Simulation summary

crystal & space group & case & lab value & functional & result \\
\hline
Dy2S3 & Pnma & - & volume = 21.38 Å³/atom (diffraction) & DFT-PBEsol & V/N 20.6 Å³ per atom \\
α-Ta5Si3 & I4/mcm & - & formation enthalpy = -76 kcal/mol (298 K) & r²SCAN0 & enthalpy of formation -0.81 eV/atom \\
3R-cuprous chromite & - & - & - & PBE+U & maximum phonon frequency at Γ with the non-analytical term correction 710 cm⁻¹ \\
B2 thallium chloride & - & - & volume = 29.68 Å³/atom (diffraction) & DFT-PBEsol & V/N 26.8 Å³ per atom \\
K2CuIn3Se6 & C2/c & - & - & B3LYP & enthalpy of formation -0.94 eV/atom \\
1T-chromium ditelluride & - & - & - & BEEF-vdW & V/N 27.3 Å³ per atom \\
GdNi & Cmcm & - & volume = 20.66 Å³/atom (diffraction) & LAK & V/N 21.8 Å³ per atom \\
CdSc2S4 & Fd-3m & - & a = 10.733 Å (spinel) & B3LYP & a-axis length 10.899 Å \\
A15 GaCr3 & - & - & volume = 12.58 Å³/atom (diffraction) & rev-vdW-DF2 & V/N 11.9 Å³ per atom \\
BaGd2CuO5 (Gd211) & Pnma & - & - & revPBE+D3 & enthalpy of formation -2.64 eV/atom \\
Na2SiO3 & Cmc21 & - & volume = 12.58 Å³/atom (diffraction) & AM05 & V/N 13.1 Å³ per atom \\
Cr3B4 & Immm & - & volume = 8.20 Å³/atom (diffraction) & vdW-DF2 & V/N 8.3 Å³ per atom \\
rock-salt CoO & Fm-3m & - & volume = 9.65 Å³/atom (diffraction) & DFT-PBEsol & V/N 8.7 Å³ per atom \\
wurtz-stannite GaCd2AgS4 & - & - & volume = 23.30 Å³/atom (293 K, diffraction) & PBE0 & V/N 23.6 Å³ per atom \\
pyrite-type silicon diarsenide & Pa-3 & - & volume = 18.21 Å³/atom (diffraction) & revPBE & V/N 19.2 Å³ per atom \\
FeO (iron(II) oxide) & Fm-3m & - & volume = 10.12 Å³/atom (298 K, diffraction) & revPBE+D3 & V/N 9.6 Å³ per atom \\
1T-titanium disulfide & P-3m1 & - & optical gap = 0.7 eV (C6 (CdI2 type), 298 K, near-stoichiometric, slightly Ti-rich) & HSE06+D3 & theoretical bandgap 0.39 eV \\
AlB2-type scandium diboride & - & - & bulk modulus = 196 GPa (powder, high-pressure X-ray diffraction) & RPBE & compression modulus 182 GPa \\
magnetoplumbite-type barium hexaferrite & - & - & - & rVV10 & enthalpy of formation -1.55 eV/atom \\
SrNa2GeS4 & R3c & at the r2SCAN geometry & band gap = 3.8 eV (powder, optical absorption edge) & G₀W₀@PBE & theoretical bandgap 4.34 eV \\
InGdBa2Te5 & Cmc2_1 & - & - & vdW-DF3-opt2 & spin moment at the Gd site 6.90 Bohr magnetons \\
CuCdSe2O6 & P2_1/c & - & - & optB86b-vdW & a-axis length 7.577 Å; unit-cell parameter b 10.440 Å; cell parameter along the c axis 7.210 Å; crystallographic angle β 93.74 degrees \\
niter (potassium nitrate) & - & - & a = 6.431, b = 5.414, c = 9.166 Å (298 K, diffraction, on the paper's own axes) & r²SCAN+D4 & a-axis length 6.166 Å; unit-cell parameter b 5.403 Å; cell parameter along the c axis 9.153 Å \\
zinc-blende beryllium selenide & - & - & - & AM05 & V/N 17.0 Å³ per atom \\